| formula | symmetry | system | measured | method | remark | result |
|---|---|---|---|---|---|---|
| Mg2SnGeN4 | Pmn21 | [100] axis strained uniaxially by -0.5% | - | DFT-PBEsol | - | static dielectric constant 9.8 |
| ordered K1.5Na0.5Se | P-4m2 | at the lattice parameters of K3NaTe2 | - | r2SCAN+D4 | - | theoretical smallest direct gap 2.084 eV |
| MgGa2Ge | P4/mmm | - | - | DFT-PBEsol | - | formation energy -0.05 eV/atom |
| CuZnHgBS4 | I-4 | - | - | HSEsol | - | electron effective mass 0.22 m_e |
| Sc2ZnGeO6 | R3 | - | - | DFT-r2SCAN | - | theoretical band gap 4.13 eV |
| ZrS2 | P63mc | - | ZrS2 (phase not stated): band gap = 1.68 eV (indirect) | optB86b-vdW | - | theoretical band gap 1.09 eV |
| CrSnO4 | P213 | - | - | DFT-r2SCAN | doubtful | electron effective mass 6.44 m_e |
| CdHg4S2Se3 | R3m | - | - | DFT-r2SCAN | - | volume 28.0 Å³/atom |
| ordered Hf0.75Zr0.25O2 | P2/m | - | - | SevenNet-0+D3(BJ) (machine-learned potential) | - | shear modulus (Hill average) 89.28 GPa; Young's modulus (Hill average) 232.9 GPa; Poisson's ratio (Hill average) 0.304; longitudinal speed of sound in a polycrystal 6.210 km/s; transverse speed of sound in a polycrystal 3.294 km/s; elastic Debye temperature 469.9 K |
| VCu3 | Fm-3m | - | - | DFT-r2SCAN | - | density 8.428 g/cm³; mean distance to the nearest neighbour 2.491 Å; lattice constant a 5.753 Å; mean distance from the Cu site to its 12 nearest neighbours 2.619 Å |
| Ge7SSe5Te | R3m | - | - | PET-OMat-S (machine-learned potential) | - | elastic constant C44 26.96 GPa; Poisson's ratio (Hill average) 0.256; longitudinal speed of sound in a polycrystal 3.423 km/s; transverse speed of sound in a polycrystal 1.960 km/s; elastic Debye temperature 224.2 K |
| Ge5S3Se2 | C2/m | - | - | PET-OMAD-S (machine-learned potential) | without LO-TO splitting | highest zone-center phonon 206 cm-1 |
| RbMgAgTe2 | I-4m2 | - | - | DFT-PBEsol | - | static dielectric constant 11.4 |
| Na2CdOTe | P4/mmm | - | - | WC | - | reflectance at 589 nm 26.81 %; refractive index at 589 nm 2.960; extinction coefficient at 589 nm 0.705; refractive index at 193 nm 1.507; extinction coefficient at 193 nm 1.438 |
| Hg2Ag3 | C2/m | - | - | DFT-HSE06 | - | density of states within about 0.2 eV of the Fermi level 0.229 states/eV per atom |
| CsNa2BiBr6 | R3 | under biaxial strain of +2.4% in the (0001) plane, other dimensions fixed | - | DFT-r2SCAN | - | mean distance to the nearest neighbour 2.984 Å; shortest distance from Na to its first shell of neighbours 2.995 Å; longest distance from Na to its first shell of neighbours 3.133 Å |
| Ti5Nb | Cmmm | - | - | DFT-HSE06 | - | density of states within about 0.2 eV of the Fermi level 0.870 states/eV per atom |
| Zn3Ta2O8 | Cmce | - | - | DFT-r2SCAN | - | formation energy -2.32 eV/atom |
| RbF2 | I4/mmm | - | - | r2SCAN+SOC | - | density of states within about 0.2 eV of the Fermi level 1.430 states/eV per atom; mean Fermi velocity 1.134 10⁵ m/s |
| Ca3SiS | Imma | - | - | PBEsol+D3(BJ) | - | formation energy -1.10 eV/atom |
| fluorite-type PtAl2 | - | - | - | DFT-PBEsol | - | highest zone-centre vibration of the computed cell 323.7 cm⁻¹ |
| Ba2MgS2Br2 | I4/mmm | +1% biaxial strain in the (100) plane | - | DFT-r2SCAN | without LO-TO splitting | highest zone-center phonon 377 cm-1 |
| Cu3Zn5 | Cmmm | at the lattice parameters of Pt3Zn5 | - | r2SCAN+SOC | - | density of states within about 0.2 eV of the Fermi level 0.241 states/eV per atom |
| BiInF6 | R-3 | - | - | DFT-HSE06 | - | theoretical band gap 5.44 eV |
| Li6As2O6SeS | R3 | - | - | DFT-PBEsol | - | hole mass (harmonic mean over directions) 1.772 m_e |
| 2H-TaSe2 | P63/mmc | +3.38% [1-100]/[0001] shear strain | - | rVV10 | without LO-TO splitting | highest zone-center phonon 250 cm-1 |
| ordered Zn0.25Hg0.75Se | I-42m | - | - | Stillinger-Weber (force field) | - | bulk modulus 55 GPa |
| Na3Ag3Sb2 | R-3m | +2% uniaxial strain along [0001] | - | vdW-DF2 | - | energy relative to the unstrained cell 0.744 meV/atom; uniaxial stress, positive in tension 0.522 GPa |
| wurtzite GaP | - | under biaxial strain of -2.25% in the (11-20) plane, other dimensions fixed | GaP (wurtzite, P63mc): band gap = 2.13 eV (nanostructure, 4 K) | WC | - | theoretical band gap 1.04 eV |
| Hg6ZnS2Se5 | R3m | +2.25% [0001]/[1-100] shear strain | - | Stillinger-Weber (force field) | - | energy relative to the unstrained cell 0.755 meV/atom; shear stress 0.404 GPa |
| InGa4N3As2 | R3m | - | - | HSE12 | - | theoretical band gap 0.00 eV |
| Nb2C | P42/mnm | - | - | DFT-HSE06 | - | density of states within about 0.2 eV of the Fermi level 0.399 states/eV per atom |